Sn4S5TeSe2 (Cm, No. 8), point defect Sb_S (site 4 of 4), site fraction 1/10 / r2SCAN / lattice constant a: 13.23 Å / lattice constant b: 7.828 Å / lattice constant c: 7.510 Å / mean distance from the doped site to its 3 nearest neighbours: 2.937 Å / change in volume per atom: 2.357 %
TaTi3Si4 (Pmmm, No. 47), point defect Zr_Ti (site 2 of 3), site fraction 1/12 / r2SCAN / lattice constant a: 3.613 Å / lattice constant b: 4.412 Å / lattice constant c: 7.540 Å / mean distance from the doped site to its 12 nearest neighbours: 2.868 Å / change in volume per atom: 1.678 %
Ba2MgB6O12 (R-3, No. 148), point defect K_Ba, site fraction 1/4 / PBE / lattice constant a: 7.155 Å / lattice constant c: 17.21 Å / mean distance from the doped site to its 9 nearest neighbours: 2.952 Å / change in volume per atom: 0.970 %
2H-MoSe2 (P6_3/mmc, No. 194) / r2SCAN+rVV10 / lattice constant a: 3.309 Å / lattice constant c: 13.10 Å [measured: a = 3.288, c = 12.925 Å (2H hexagonal, powder, 300 K, X-ray pair distribution function refinement)]
FeCo2Ni2, (100)-oriented slab, ~11 Å thick, indexed on the ordered crystal's axes / PBEsol / lattice constant a: 2.460 Å / lattice constant b: 6.053 Å / mean distance to the nearest neighbour: 2.398 Å / height between the outermost atoms: 9.664 Å
Ti3Nb2N5 (C2/m, No. 12), point defect O_N (site 3 of 3), site fraction 1/15 / PBEsol / lattice constant a: 10.10 Å / lattice constant b: 3.022 Å / lattice constant c: 7.395 Å / mean distance from the doped site to its 6 nearest neighbours: 2.256 Å / change in volume per atom: 0.394 %
MgGeTe3 (Pm, No. 6) / PBEsol / lattice constant a: 9.855 Å / lattice constant b: 4.292 Å / lattice constant c: 13.63 Å / density: 5.529 g/cm³ / mean distance to the nearest neighbour: 2.809 Å / β of the conventional cell: 90.91 °
InLiO (P4/mmm, No. 123) / PBE / lattice constant a: 3.030 Å / lattice constant c: 4.517 Å / density: 5.515 g/cm³ / mean distance to the nearest neighbour: 2.181 Å / shortest distance between two atoms: 2.143 Å
SiO2 (P1, No. 1) / r2SCAN / lattice constant a: 4.918 Å / lattice constant b: 7.088 Å / lattice constant c: 7.094 Å
CsFe2As2 (I4/mmm, No. 139) / PBEsol / lattice constant a: 3.709 Å / lattice constant c: 15.17 Å [measured: a = 3.902, c = 15.14 Å (tetragonal ThCr2Si2 type, single crystal, 300 K, four-circle X-ray diffraction)]
AuInO2 (R-3m, No. 166) / r2SCAN / lattice constant a: 3.325 Å / lattice constant c: 18.58 Å / density: 9.630 g/cm³ / mean distance to the nearest neighbour: 2.085 Å / shortest distance between two atoms: 2.052 Å
ZnSnO3 (C2/m), Ga substituting for Sn, 16.7% Ga / PBE / lattice constant a: 11.43 Å / lattice constant b: 3.232 Å / lattice constant c: 8.392 Å / mean distance from the doped site to its 6 nearest neighbours: 2.045 Å / change in volume per atom: -1.213 %